Computed values

## Sb, (0001) film, about 15 Å thick
LDA results
DOS within ~0.2 eV of E_F: 0.115 states/eV per atom

## WC-type TaC (P-6m2), (11-20) surface, 7.6 Å film
LDA results
remark: doubtful
DOS within ~0.2 eV of E_F: 0.365 states/eV per atom

## PtBaSb(112̄0) (P6̄m2, hexagonal), d_slab = 11.3 Å
PBE results
DOS within ~0.2 eV of E_F: 0.630 states/eV per atom

## IrRu, (0001)-oriented film, ~9 Å thick ({0001} of the parent hexagonal lattice), outermost Ir replaced by Co
PBE results
DOS within ~0.2 eV of E_F: 1.321 states/eV per atom
electron spin polarization in an energy window around E_F: -32.43 %
highest spin moment of any atom: 1.628 μB

## MgAg2, (001) film, about 10 Å thick ({0001} on the underlying hexagonal axes)
r2SCAN+D3(BJ) results
DOS within ~0.2 eV of E_F: 0.291 states/eV per atom

## ordered NiGe₀.₅Si₀.₅(010) (Pmc2₁, orthorhombic), d_slab = 5.6 Å
r2SCAN results
DOS within ~0.2 eV of E_F: 0.616 states/eV per atom

## PdHfO3 (R-3)
PBEsol results
remark: doubtful: the cell's symmetry or starting geometry may have kept it from a lower structure
DOS within ~0.2 eV of E_F: 1.039 states/eV per atom

## L12 Ni3Fe (Pm-3m), (111) surface, 4.1 Å film
PBE results
DOS within ~0.2 eV of E_F: 1.167 states/eV per atom
highest spin moment of any atom: 2.911 μB

## ordered W₀.₅Mo₀.₅(001) (P2₁/m, monoclinic), d_slab = 15.6 Å
PBE results
DOS within ~0.2 eV of E_F: 0.644 states/eV per atom

## AlSrGe, (112̄0)-oriented film, thickness t ≈ 11 Å (ordered-cell indices), Ga substitution at the outermost Al sites
r2SCAN results
DOS within ~0.2 eV of E_F: 0.393 states/eV per atom

## NbO2 (P63/mmc), sheet, 2 layers
PBE+D3(BJ) results
DOS within ~0.2 eV of E_F: 0.738 states/eV per atom

## iron monoboride (FeB) (I4₁/amd, tetragonal)
PBEsol results
DOS within ~0.2 eV of E_F: 0.697 states/eV per atom
electron spin polarization in an energy window around E_F: -69.58 %
highest spin moment of any atom: 1.369 μB
expt.: FeB (Pnma): ordered moment = 1.1 μB (for Fe, 4 K, magnetisation)

## LiNiCdIn (F-43m), (110) surface, 9.0 Å film
PW91 results
DOS within ~0.2 eV of E_F: 0.441 states/eV per atom

## FeMnKAs₂ (Cmme, orthorhombic)
PBEsol results
DOS within ~0.2 eV of E_F: 0.645 states/eV per atom
electron spin polarization in an energy window around E_F: -44.20 %
highest spin moment of any atom: 1.780 μB

## In₃Ni₂ (P3̄m1, trigonal)
PBE+D2 results
DOS within ~0.2 eV of E_F: 0.357 states/eV per atom

## ordered Mg₀.₈Cd₀.₂Ag(110) (P4/mmm, tetragonal), d_slab = 4.8 Å
PBE results
DOS within ~0.2 eV of E_F: 0.462 states/eV per atom